Calculated properties

compound & space group & case & functional & result & experimental value \\
\hline
ZnIn2HfN4 & Pmn21 & - & r2SCAN+rVV10 & modulus of rigidity 53 GPa; modulus of elasticity 144 GPa & - \\
YZrONS & P-3m1, no. 164 & - & DFT-r2SCAN & density 5.20 g cm⁻³; signed distance to the hull of all other phases (positive above) 21 meV/atom; cohesive energy of the solid 6.81 eV/atom & - \\
Li3Zr3TiNi4In3Pb & R3m, no. 160 & temperature: 300, bands: hse06, carriers: electrons, doping: 19 & AMSET without the carriers' screening of phonons (r2SCAN's bands fitted to HSE06's, with spin-orbit coupling) & n-type Seebeck coefficient S (10¹⁹ cm⁻³, 300 K, AMSET) -291 μV K⁻¹; peak n-type thermoelectric power factor S²σ at room temperature from AMSET 47.0 μW/(cm K²); peak n-type thermoelectric power factor S²σ at room temperature along the most favorable axis, from AMSET 49.3 μW/(cm K²); best-to-worst-axis S²σ ratio at room temperature from AMSET, at the electron concentration that maximizes the best-axis S²σ 1.1; maximum figure of merit zT under electron doping at room temperature using an assumed lattice thermal conductivity 0.47 & - \\
MgOsB2 & Pnma & - & DFT-r2SCAN & cell volume per atom 11 Å³/atom & - \\
LaRuOsB2 & F222, no. 22 & - & DFT-r2SCAN & modulus of rigidity 63 GPa; modulus of elasticity 170 GPa & - \\
Mg2Ga2(CN2)5 & P1 & - & r2SCANh & computed smallest direct band-gap energy Eg,dir 4.31 eV; computed Eg (with SOC) 4.19 eV; density 2.56 g cm⁻³; signed distance to the hull of all other phases (positive above) 141 meV/atom & - \\
Sc4AsSe3 & I4/mmm & - & DFT-r2SCAN & modulus of rigidity 52 GPa; modulus of elasticity 130 GPa & - \\
1T-GeTe2 & - & - & r2SCAN+D4 & incompressibility 27 GPa & - \\
MnIrSi3 & Pbcn & temperature: 300 & DFT-r2SCAN & phonon thermal conductivity κph in the direction where it is highest, from the Boltzmann equation with r2SCAN at room temperature 5.43 W/m-K; average LTC at room temperature excluding isotope scattering, from r2SCAN Boltzmann transport calculations 4.36 W/m-K; relative weight of four-phonon processes in the scattering of heat-conducting phonons at room temperature (r2SCAN Boltzmann transport) 6.0 %; κ-weighted median phonon MFP (r2SCAN, BTE, 300 K) 46.7 nm; phononic thermal conductivity κph parallel to the crystallographic a axis at room temperature from the BTE at the r2SCAN level 3.79 W/m-K; lattice thermal conductivity along the b axis at room temperature (BTE, r2SCAN) 3.74 W/m-K & - \\
GeSb3O6 & P21, no. 4 & (001) slab & r2SCAN+rVV10 & surface energy per unit area 0.5 J/m² & - \\
AgGaOS & P21/c, no. 14 & - & DFT-r2SCAN & cell volume per atom 18 Å³/atom & - \\
CdSiO3 & I41/a, no. 88 & - & DFT-r2SCAN & computed VBM–CBM gap 3.2 eV & CdSiO3 (P21/c): band gap = 5.1 eV (powder, 10 K, synchrotron UV-VUV luminescence excitation edge) \\